Calculated properties

Within Stillinger-Weber (force field), the (11-20) surface of Cd2SSe in R3m (8.4 Å film) is found to have an E_surf of 0.8 J m-2. Within PBE, a neutral vacant Si site (site 3 of 3) in ordered Ge0.7Si0.3 in R3m (supercell size: 30 atoms) is found to have an avg. 1NN radial relaxation around the defect (+ outward, − inward) of -0.279 Å and a largest atomic shift in the host crystal of 0.497 Å. CuRh2(101) surface in I4/mcm (film 3.7 angstroms in thickness) was studied in PBE, where its E_surf equals 1.5 J m-2. Within PET-OMat-S (machine-learned potential), alpha-aluminum fluoride(10-10) surface in R-3c (film 5.7 angstroms in thickness) is found to have an E_surf of 0.8 J m-2. Within PBEsol, the neutral N self-interstitial in In2LaN3 in P-3m1 (24-atom supercell, referenced to the pure elements) is found to have an E_form of 2.2 eV. NaCl-type hafnium carbide(001) surface (film 9.2 angstroms in thickness) was studied in PBEsol, where its average DOS within approximately ±0.2 eV of the Fermi level equals 0.141 states/eV per atom. α-cristobalite germanium dioxide(100) surface in P41212 (film 9.9 angstroms in thickness) was studied in HSE06@PBE, where its calculated lowest direct band-gap energy E_dir equals 5.113 eV. In the lab, bulk GeO2 (rutile, P42/mnm) shows a band gap of 4.68 eV (10 K, optical absorption). ScAlO3 in R32 was studied in PBEsol, where its E_form equals -3.3 eV atom⁻¹. CoFeBeSi(110) surface in F-43m (film 3.8 angstroms in thickness) was studied in PBEsol (remark: doubtful), where its average nearest-neighbor distance equals 2.255 Å, its film thickness measured between the outermost atomic centers equals 1.995 Å and its shortest interatomic distance equals 2.239 Å. Within PBEsol, Cu2Ti(001) surface in Cmcm (film 6.5 angstroms in thickness) is found to have an E_surf of 1.9 J m-2. Within PBEsol, ordered In0.25Ga0.5Al0.25P in Amm2 is found to have a low-frequency dielectric constant of 13. MgBeO2(11-20) surface in P3m1 (film 6.1 angstroms in thickness) was studied in LDA, where its E_vac − E_VBM equals 6.0 eV.